Computed values

- TiNiAl6 (space group C2), -2.4% uniaxial deformation along [100]: DFT (r2SCAN) calculated band gap 0.00 eV
- IrO3 (space group R-3c), +1% equibiaxial strain in (11-20): DFT (PBEsol) calculated band gap 0.00 eV
- YGe3 (space group Cmcm), +1% equibiaxial strain in (100): SevenNet-l3i5 (machine-learned potential) energy relative to the unstrained cell 1.399 meV/atom, mean in-plane stress, positive in tension 1.054 GPa
- Zr2Co2Li (space group Immm): mBEEF (remark: doubtful: the average over energy may be far from the value at the Fermi level itself, and can even change the other way) density of states within about 0.2 eV of the Fermi level 0.770 states/eV per atom
- HfWTi2Si4 (space group Pmm2): vdW-DF3-opt2 volume 15.5 Å³ per atom
- scheelite-type YVO4 (space group I41/a), -3% uniaxial strain along [001]: TM calculated smallest direct gap 3.035 eV [experimental value: unstrained YVO4 (zircon, I41/amd): band gap 3.8 eV (single crystal, optical absorption and reflectance)]
- Ta5Mn4Rh (space group P4/mmm): DFT (LDA) density of states within about 0.2 eV of the Fermi level 0.701 states/eV per atom
- RuB (space group P-6m2), -1.6% uniaxial deformation along [11-20]: DFT (PBEsol) calculated band gap 0.00 eV
- Rb2CoF6 (space group Fm-3m), -2.4% uniaxial deformation along [001]: MACE-MPA-0 (machine-learned potential) energy relative to the unstrained cell 1.081 meV/atom, uniaxial stress, positive in tension -0.719 GPa
- LaIrSbO6 (space group P312), -3% equibiaxial strain in (0001): DFT (LDA) net magnetic moment 0.09 μB per atom
- As2Se3 (space group C2/m), +1% uniaxial deformation along [010]: PBEsol+D3(BJ) calculated band gap 0.46 eV [experimental value: unstrained As2Se3 (amorphous): optical gap 1.8 eV (approximate)]
- hcp In: hybrid DFT (HSE06) calculated band gap 0.00 eV [experimental value: In (I4/mmm): band gap 0 eV (a metal, no gap)]
- Co2PdNi4 (space group I4mm): DFT (r2SCAN) density of states within about 0.2 eV of the Fermi level 0.990 states/eV per atom, spin polarisation near the Fermi level -71.78 %, largest spin moment on one atom 1.992 μB
- Mn3Sn (space group P6_3/mmc): DFT (r2SCAN) net magnetic moment 2.79 μB per atom
- MoFe4Au (space group F-43m), -2% equibiaxial strain in (001): DFT (r2SCAN) (remark: doubtful) density of states within about 0.2 eV of the Fermi level 0.703 states/eV per atom, spin polarisation near the Fermi level -17.85 %, largest spin moment on one atom 2.470 μB, energy relative to the unstrained cell 9.378 meV/atom, mean in-plane stress, positive in tension -5.839 GPa
- La4Ti3O12 (space group R-3): hybrid DFT (HSE06) calculated band gap 4.53 eV [experimental value: band gap 3.9 eV (powder, diffuse reflectance)]
- L10 CoPt, +0.5% uniaxial deformation along [001]: EAM (force field) energy relative to the unstrained cell 0.088 meV/atom, uniaxial stress, positive in tension 0.444 GPa
- Au6Cd (space group R-3): PET-MAD-S 1.6 (machine-learned potential) lowest optical phonon at the zone centre (negative if imaginary) 12.50 cm⁻¹
- Sr6TaO8 (space group Fm-3m), -3% equibiaxial strain in (001): SevenNet-l3i5 (machine-learned potential) volume 17.4 Å³ per atom
- Cr3Si-type Nb3Pt: DFT (r2SCAN) Poisson's ratio (Hill average) 0.321, longitudinal speed of sound in a polycrystal 5.425 km/s, transverse speed of sound in a polycrystal 2.785 km/s, elastic Debye temperature 359.4 K
- ordered BaI1.5Br0.5 (space group P-3m1): DFT (r2SCAN) hole mass (harmonic mean over directions) 0.793 m_e
- CoSnO3 (space group R-3), -3% [0001] uniaxial strain, lateral dimensions fixed: PBEsol+DMFT largest lasting moment of a d shell in the paramagnet 2.880 μB, largest instantaneous moment of a d shell 2.902 μB
- La2SSe2 (space group C2/m): AM05 calculated band gap 1.79 eV
- MnCoGe (space group I4mm): PBEsol+SOC density of states within about 0.2 eV of the Fermi level 0.747 states/eV per atom, largest spin moment on one atom 2.114 μB, largest orbital moment on one atom, in size 0.025 μB [experimental value: MnCoGe (hexagonal Ni2In-type, P63/mmc): ordered moment 2.4 μB (for Mn, NMR)]